DFT results

crystal & space group & system & theory & result & expt. \\
\hline
NaCrTe₂ & P3̄m1 & - & r2SCAN+rVV10, averaged at 300 K & mean hole mass 0.83 mₑ & - \\
NaCaVO₄ & Cmcm & - & r²SCAN & volume 13.8 Å³ per atom & volume 13.80 Å³/atom (diffraction) \\
In₂TeSe₂ & I4₁md & - & r2SCAN+rVV10 & volume 33.9 Å³ per atom & - \\
Ca₂Pd₃PtAs₃ & Imm2 & temperature: 800 & PET-MAD, by heating in classical dynamics & temperature of its mean structure's first change of symmetry in dynamics under a universal potential 525 K & - \\
Pd₂ZnAl & Fm3̄m & - & r²SCAN & share of sunlight that a flat surface absorbs 23 %; plasmonic quality −ε1/ε2 at 633 nm 2.84; reflectance at 633 nm 82 %; transmittance of daylight through a film 10 nm thick 61 %; contrast of the reflectance between polarisations at 633 nm 0 points; ratio of the second-greatest to the greatest of the three principal plasma energies 1 & - \\
Cs₂CrCl₆ & Fm3̄m & - & DFT-LDA & depth of absorption at 30.4 nm by TDDFT 151.3 nm; depth of absorption at 58.4 nm by TDDFT 9.3 nm; reflectance at 30.4 nm by TDDFT 0.39 %; reflectance at 58.4 nm by TDDFT 12.9 %; depth of absorption at 30.4 nm over that at 58.4 nm 16.2 & - \\
A15 Nb₃Te & - & - & r²SCAN & energy of formation -0.23 eV per atom & - \\
KSnVO₄ & P2₁3 & - & r2SCAN+rVV10 & net moment 0.00 μB per atom & - \\
Sr₂PbSe₃ & I4/mmm & - & an optimally tuned hybrid (PBE-based) & tuned share of exact exchange at short range 36.4 %; spread of the Wannier function that it's tuned on 3.57 Å² & - \\
BaPtH₄ & C2/c & start: r²SCAN & G₀W₀@r2SCAN & least direct gap by G0W0 from r2SCAN 4.53 eV; excess of the least direct gap over the band gap by G0W0 from r2SCAN 0.14 eV & - \\
K2CuVO5 & P21/m & - & r2SCAN+rVV10 & energy of formation -1.93 eV per atom & - \\
Li₂HgSnTe₄ & I4̄ & - & HSE & calculated band gap 1.72 eV & - \\